| formula | space group | system | theory | result | lab value |
|---|---|---|---|---|---|
| tetragonal La3Lu4Th4 | I4/mmm, #139 | - | DFT (r2SCAN) | theoretical density 9.54 g/cm³; atomisation energy per atom 4.76 eV/atom; density of states at the Fermi level 1.337 per eV per atom | - |
| ThAl4C4 | I4/m | - | DFT (LDA) | volume per atom 12 Å³ per atom | - |
| orthorhombic Mg2(BO3)F | Pna21, #33 | - | r2SCAN+U | enthalpy of formation -3.1 eV/atom | - |
| monoclinic LaYOSe2 | P21/m, #11 | - | r2SCAN+rVV10 | enthalpy of formation -2.9 eV/atom | - |
| rhombohedral NaMn3Te4 | R-3m, #166 | - | DFT (r2SCAN) | enthalpy of formation -0.6 eV/atom | - |
| CoSiN2 | Pna21 | - | DFT (r2SCAN) | enthalpy of formation -0.7 eV/atom | - |
| monoclinic KLuCl4 | P2/c, #13 | - | DFT-PBE | enthalpy of formation -2.2 eV/atom | - |
| trigonal Nb3SeBr7 | P3m1, #156 | - | r2SCAN+rVV10 | theoretical density 5.37 g/cm³; energy relative to competing phases -55 meV atom⁻¹; atomisation energy per atom 4.19 eV/atom | - |
| cubic CsAlTiO4 | F-43m, #216 | temperature: 1200 | PET-MAD corrected by r2SCAN, by classical dynamics at 300 K | linear thermal expansivity at 300 K by molecular dynamics using an interatomic potential corrected by density functional theory -2.4 ppm/K | - |
| hexagonal TiMnSi | P-62m, #189 | - | DFT (r2SCAN) | theoretical density 5.08 g/cm³; energy relative to competing phases -105 meV atom⁻¹; atomisation energy per atom 4.86 eV/atom; density of states at the Fermi level 0.44 per eV per atom | - |
| perovskite CoInO3 | Pnma, #62 | - | DFT-PBE | enthalpy of formation -1.2 eV/atom | - |
| monoclinic BeIF | P21/c, #14 | - | r2SCAN+rVV10 | net magnetization 0.0 Bohr magnetons per atom | - |
| nitratine (sodium nitrate) | R-3c, #167 | - | DFT (r2SCAN) | enthalpy of formation -1.0 eV/atom | formation enthalpy = -467.85 kJ/mol (298 K) |
| MgCoGe2 | Pnma | - | DFT (r2SCAN) | theoretical density 6.24 g/cm³; energy relative to competing phases 146 meV atom⁻¹; atomisation energy per atom 3.59 eV/atom; density of states at the Fermi level 0.43 per eV per atom | - |
| monoclinic PdTa2S6 | C2/m, #12 | - | DFT-PBEsol | theoretical density 6.76 g/cm³; density of states at the Fermi level 0.05 per eV per atom | - |
| hexagonal Co4NiIr | P-6, #174 | - | DFT (r2SCAN) | largest atom-resolved magnetic moment 2.00 μ_B; μ0M 1.49 T; magnitude of the spin polarization at the Fermi level 63 %; energy of the lowest non-ferromagnetic order relative to the ferromagnetic state 115 meV per magnetic atom | - |
| Na4MnOF4 | P4/nmm | - | r2SCAN+U | theoretical density 3.37 g/cm³; energy relative to competing phases 24 meV atom⁻¹ | - |
| LiMgP | Pnma | - | r2SCANh | net magnetization 0.0 Bohr magnetons per atom | - |
| SrSi2 | P-3m1 | no spin | DFT (r2SCAN) | enthalpy of formation -0.4 eV/atom | SrSi2 (I41/amd): formation enthalpy = -120.9 kJ/mol (298 K, Knudsen effusion mass spectrometry and weight loss) |
| orthorhombic sodium monophosphide | P212121, #19 | - | hybrid DFT (HSE06) | calculated Eg (direct) 1.59 eV | - |
| trigonal NaTlTeCl6 | P312, #149 | - | hybrid DFT (HSE06) | calculated Eg (direct) 3.35 eV | - |
| triclinic NiIrO3 | P-1, #2 | - | r2SCAN+U | theoretical density 9.53 g/cm³; energy relative to competing phases 134 meV atom⁻¹ | - |
| trigonal ThMn2C2 | P-3m1, #164 | - | DFT (r2SCAN) | volume per atom 14 Å³ per atom | - |
| monoclinic B2SeS2 | P21/m, #11 | - | r2SCAN+rVV10 | theoretical density 2.44 g/cm³; atomisation energy per atom 4.63 eV/atom | - |
| monoclinic (C2H3N)2(Br2) | C2/m, #12 | - | r2SCAN+rVV10 | volume per atom 13 Å³ per atom | - |
| cubic Li3CuI4 | P-43m, #215 | - | hybrid DFT (HSE06) | calculated band-gap energy 4.2 eV | - |
| tetragonal RaSr2SeBr4 | I4/mcm, #140 | - | r2SCAN+rVV10 | theoretical density 5.36 g/cm³; energy relative to competing phases 61 meV atom⁻¹; atomisation energy per atom 4.16 eV/atom | - |
| Ba2LuNbO6 | I4/m | - | r2SCANh | calculated band-gap energy 4.4 eV | - |
| cubic Mg6Ni7Be16 | Fm-3m, #225 | - | DFT (r2SCAN) | enthalpy of formation -0.2 eV/atom | - |
| orthorhombic LaV2B6 | Immm, #71 | - | DFT-PBE | modulus of rigidity (G) 176 GPa; Young's modulus 414 GPa | - |
| rhombohedral Tl3CoCl6 | R-3, #148 | - | r2SCAN+U | theoretical density 5.37 g/cm³; energy relative to competing phases 58 meV atom⁻¹; density of states at the Fermi level 0.23 per eV per atom | - |
| rhombohedral UTeO6 | R-3, #148 | - | DFT (r2SCAN) | compression modulus 42 GPa | - |